We ran r2SCAN+D4 on BaYb$_2$CuO$_5$ [No. 62] and found that its a-axis length is 11.998 Å, its b is 5.584 Å and its c-axis lattice parameter is 7.058 Å. In experiments on BaYb2CuO5 (Pnma), a = 12.065, b = 5.615, c = 7.057 Å (diffraction, on the paper's own axes). We ran DFT-HSE06 on hexagonal Ce$_2$O$_3$ and found that its a-axis length is 3.863 Å and its c-axis lattice parameter is 6.099 Å. In experiments on it, a = 3.88, c = 6.06 Å (D5_2 type, trigonal).